According to PBEsol, orthorhombic SbTaO4 (space group Cmc21, no. 36) (remark: without LO-TO splitting) has a highest optical phonon frequency at Γ of 894 cm⁻¹.

At the GFN1-xTB (tight binding) level, monoclinic ordered Sn0.25Si0.75 (space group Cm, no. 8) (ε_biax = -1.5% in the (001) plane) shows a volume of 23.7 Å³/atom.

According to LDA, monoclinic ZrSSe (space group P21/m, no. 11) (remark: without LO-TO splitting) has a highest optical phonon frequency at Γ of 317 cm⁻¹.

At the rVV10 level, trigonal Zr2SSeTe2 (space group P3m1, no. 156) (uniaxially strained by +0.8% along [11-20]) shows a frequency of the lowest Γ-point optical mode (negative values denote imaginary frequencies) of 18.94 cm⁻¹.

At the HSE06 level, Cs2Sn2PSb (space group P3m1) shows a theoretical VBM–CBM gap of 0.63 eV.

According to PBEsol+DMFT, hexagonal TiVS2Te2 (space group P-6m2, no. 187) has a maximum long-time d-shell magnetic moment in the paramagnetic phase of 0.753 μB, a maximum instantaneous local moment of a d shell of 2.005 μB and a quasi-particle mass in units of the bare band mass of 1.593.

At the LDA level, rhombohedral Sc2SbSe (space group R-3m, no. 166) (remark: without LO-TO splitting) shows a highest optical phonon frequency at Γ of 253 cm⁻¹.

At the r²SCAN level, Rb2LiIrI5Br (space group Cm) shows a theoretical density of 4.793 g/cm3, a ⟨dNN⟩ of 2.836 Å, a cell length a of 13.70 Å, a unit-cell edge length b of 7.939 Å, a unit-cell parameter c of 6.971 Å and an angle between the a and c axes of the conventional cell of 97.77 deg.

According to PBEsol, monoclinic CsRbK2Au2P2 (space group Pm, no. 6) has a volume of 29.6 Å³/atom.

At the HISS level, orthorhombic AuCNS (space group Pnnm, no. 58) shows a volume of 20.9 Å³/atom.

According to HSE06, reidite (zirconium silicate) (space group I41/a, no. 88) (ε_biax = +1.6% in the (001) plane) has a volume of 9.9 Å³/atom. When unstrained ZrSiO4 (I41/a) is measured, the volume is 9.81 Å³/atom (diffraction).

According to sX-LDA, tetragonal SrPtAl3 (space group I4mm, no. 107) has a theoretical VBM–CBM gap of 0.00 eV.

At the HISS level, orthorhombic LaPdGa (space group Imm2, no. 44) shows a density of states within about 0.4 eV of the Fermi energy of 0.498 states/eV per atom.

According to AM05, orthorhombic Ta5Al (space group Cmmm, no. 65) has a density of states within about 0.4 eV of the Fermi energy of 0.962 states/eV per atom.

At the LDA level, tetragonal NbWO4 (space group P-421m, no. 113) shows a ΔEf of -2.64 eV per atom.

At the r2SCAN0 level, delafossite silver aluminate (space group R-3m, no. 166) (ε_biax = -1.6% in the (0001) plane) shows a theoretical VBM–CBM gap of 3.83 eV. In the lab, unstrained AgAlO2 (3-layer polytype, R-3m) shows a band gap of 3.2 eV (powder, diffuse reflectance).

At the HSE12s+SOC level, monoclinic MgAs2O6 (space group C2/m, no. 12) shows a volume of 12.3 Å³/atom.

At the HISS level, rhombohedral Ga2NP (space group R3m, no. 160) (uniaxially strained by +1% along [1-100]) shows a theoretical VBM–CBM gap of 0.00 eV.

According to PET-OMAD-S (machine-learned potential), monoclinic In2GaAlAs4 (space group Cm, no. 8) (constrained to the In2GaAlSb4 lattice) has a frequency of the lowest Γ-point optical mode (negative values denote imaginary frequencies) of 57.21 cm⁻¹.

According to LDA, rhombohedral CdIn2PbO6 (space group R3, no. 146) (remark: doubtful: the gap is so narrow that the bands may be inverted) has a conduction-band effective mass of 0.11 m_0.

At the PBEsol level, tetragonal Rb2NbSeCl5 (space group I4mm, no. 107) shows a ΘD (elastic) of 152.2 K.

According to PBEsol, V2TiSiC4 (space group P3m1) (+2.25% uniaxial strain along [0001]) (remark: without LO-TO splitting) has a highest optical phonon frequency at Γ of 728 cm⁻¹.

At the PET-MAD-S 1.6 (machine-learned potential) level, orthorhombic Na3VS2Se2 (space group Cmm2, no. 35) shows a bulk modulus B of 10 GPa.

At the PBEsol level, orthorhombic Y2Sc2GaN5 (space group Immm, no. 71) shows a harmonic average of the effective mass of holes over crystal directions of 0.394 m_0.